Calculated properties

| Crystal | Space group | System | measured | Functional | Remark | Result |
|---|---|---|---|---|---|---|
| AsBaPt2 | I-42d | -2% axial strain in the [110] direction | - | LDA | - | theoretical band gap Eg 0.00 eV |
| AsBaK | F-43m | - | - | DD-r2SCANH | - | theoretical band gap Eg 1.96 eV |
| Cs4Hg2PAs | P-6m2 | - | - | r²SCAN | - | DOS within ~0.2 eV of EF 0.658 states/eV per atom |
| YSc3Ge4 | Cm | - | - | PBEsol | - | atomic volume 19.5 Å³/atom |
| BiKSe2 | R3m | - | - | PBEsol | - | total (electronic + ionic) dielectric constant 30.3 |
| ordered NbTe0.5Se1.5 | P3m1 | - | - | HSE06+D3(BJ) | - | DOS within ~0.2 eV of EF 0.673 states/eV per atom |
| Br6CdLi2Sn | R3 | (10-10) biaxial strain, ε = -0.75% | - | PBEsol | without LO-TO splitting | highest phonon wavenumber at q = 0 (without LO–TO splitting) 246 cm^-1 |
| CuPt2Ti | I4/mmm | - | - | PBEsol | - | θD^el 360.6 K |
| B-tantalum pentoxide | C2/c | at 3 GPa | - | r²SCAN | - | distance from tantalum to the furthest atom in its first coordination sphere 2.144 Å; relative volume variation -2.229 % |
| AsBrSr2 | R-3m | (0001) biaxial strain, ε = +2.4% | - | vdW-DF-cx | - | atomic volume 33.0 Å³/atom |
| CaLaAg2 | Fm-3m | - | - | r²SCAN | - | wavenumber of the lowest-lying optical phonon at the Brillouin zone centre (negative if imaginary) 56.81 cm^-1 |
| chromium sulfide bromide (CrSBr) | Pmmn | - | ordered moment = 3.09 μB (orthorhombic FeOCl-type, for Cr, 1.8 K, neutron powder diffraction) | rVV10 | - | max. atomic spin moment ms 2.693 μ_B |